Simulation summary

1. ordered Hf0.6Zr0.4S0.2Se1.8 (P3m1): DD-r²SCANH calculated direct gap Eg,dir 1.891 eV
2. C6H4ClNO2 (P1), pressure: 3 GPa: r²SCANh calculated direct gap Eg,dir 4.120 eV
3. Be3MgSeTe3 (R3m), -2.4% uniaxial deformation along [0001], cell otherwise fixed: r²SCAN-L calculated direct gap Eg,dir 1.992 eV
4. ZnAsS3 (C2/m), +1.5% equibiaxial strain in (001): DD-r²SCANH calculated direct gap Eg,dir 3.136 eV
5. Ba2ZrGeO6 (P4/mmm): rSCAN calculated direct gap Eg,dir 2.594 eV
6. TiIrBi (F-43m): DSH calculated direct gap Eg,dir 0.996 eV
7. TeSe2 (R-3m): HSE06+D3(BJ) calculated direct gap Eg,dir 0.412 eV
8. barium titanium sulfide (C2/m): HSEsol calculated direct gap Eg,dir 0.288 eV; vs experiment: BaTiS3 (hexagonal, P63cm): band gap 0.3 eV (approximate value)
9. Ba2GaO3Br (P4/nmm), at the lattice parameters of Ba2InO3Br: GW (G₀W₀@PBE) calculated direct gap Eg,dir 2.781 eV
10. BeZnGe2Sb3P (P1), on the lattice of BeZnSi2Sb3P: GW (G₀W₀@r²SCAN) calculated direct gap Eg,dir 1.017 eV
11. Cs2NaAuO (P4/mmm): HSE calculated direct gap Eg,dir 1.706 eV
12. SrIrO6I (P312): PBEsol+U calculated direct gap Eg,dir 1.023 eV
13. Pb6SSe5 (C2/m): r²SCAN calculated direct gap Eg,dir 0.668 eV
14. LaMgAsO (P4/nmm): DD-RSH-CAM calculated direct gap Eg,dir 2.132 eV
15. Bi3InSe6 (R3m): r²SCAN+D3(BJ)+SOC (remark: doubtful: the gap is so narrow that the bands may be crossed or inverted) calculated direct gap Eg,dir 0.141 eV
16. BaScSiF (P4/nmm): WC calculated direct gap Eg,dir 0.539 eV
17. ordered In0.5Ga0.5BN2 (I-42m), -0.8% equibiaxial strain in (110): GGA-PBEsol calculated direct gap Eg,dir 1.977 eV
18. In2Ga5As7 (R3m), at the lattice parameters of In2Ga5P7: PBE0 calculated direct gap Eg,dir 1.993 eV
19. 1T-HfS2 (P-3m1), at 8 GPa: r²SCAN+D3(BJ) calculated direct gap Eg,dir 1.766 eV
20. ordered Cd0.6Hg0.4S (I-4m2): mBJ calculated direct gap Eg,dir 1.576 eV
21. CaZn3SeTe3 (R3m): PBEsol+D3(BJ) calculated direct gap Eg,dir 1.221 eV
22. NaLaTe2 (R-3m): HSE calculated direct gap Eg,dir 2.862 eV, harmonic average of the effective mass of holes over crystal directions 0.790 m₀
23. Ba2ScSbO6 (Fm-3m), +2.25% biaxial strain in the (001) plane: optB88-vdW calculated direct gap Eg,dir 2.535 eV; vs experiment: unstrained Ba2ScSbO6 (Fm-3m): band gap 4.2 eV (powder, diffuse reflectance)
24. InAl2BN4 (P-42m), pressure: 5 GPa: HSE calculated direct gap Eg,dir 3.463 eV